First-principles data

crystal & space group & lab value & method & result \\
\hline
ThCsBr$_{3}$ClF & Pnma & - & r2SCAN+rVV10 & theoretical band gap 4.23 eV \\
BaBe2TiO5 & R3m & - & DFT-r2SCAN & magnetization M 0.00 μ_B/atom \\
W$_{2}$Mn$_{3}$Br$_{12}$ & P2/m & - & r2SCAN+U+rVV10 & formation energy from the elements -0.88 eV/atom \\
RhNiCr & Imm2 & - & DFT-r2SCAN & mass per unit volume 9.53 g/cm³; energy relative to competing phases 64 meV atom⁻¹; E$_{coh}$ per atom 4.56 eV/atom; density of states at the Fermi level 0.88 per eV per atom \\
Ta$_{8}$TeBr & Amm2 & - & r2SCAN+rVV10 & cell volume per atom 20.1 Å3/atom \\
PtUGe & I4$_{1}$md & - & DFT-r2SCAN & magnetization M 0.00 μ_B/atom \\
NbSe$_{2}$Br$_{2}$ & P-1 & volume = 26.08 Å³/atom (diffraction) & r2SCAN+D4 & cell volume per atom 26.6 Å3/atom \\
Rb3RhO4 & I4/mmm & - & DFT-r2SCAN & formation energy from the elements -1.17 eV/atom \\
RbSbS$_{2}$ & P-1 & - & r2SCAN+rVV10 & formation energy from the elements -0.87 eV/atom \\
BiZr$_{3}$ & I-4 & - & DFT-r2SCAN & mass per unit volume 8.29 g/cm³; energy relative to competing phases -12 meV atom⁻¹; E$_{coh}$ per atom 5.16 eV/atom; density of states at the Fermi level 0.59 per eV per atom \\
K2FeF5 & P4/mmm & - & r2SCAN+U & magnetization M 0.00 μ_B/atom \\
Fe$_{2}$Ag$_{3}$O$_{5}$ & C2/m & - & r2SCAN+U & cell volume per atom 12.8 Å3/atom \\
Rb2Co2O5 & Cmc21 & - & r2SCAN+U & formation energy from the elements -1.21 eV/atom \\
GdLi$_{3}$Sb$_{2}$ & P-3m1 & - & DFT-r2SCAN & bulk modulus B$_{0}$ 46 GPa \\
Bi2GaAlO6 & Pm & - & DFT-HSE06 & theoretical band gap 3.21 eV \\
CrCuSe$_{2}$ & R3m & volume = 18.89 Å³/atom (diffraction) & DFT-PBE & cell volume per atom 19.4 Å3/atom \\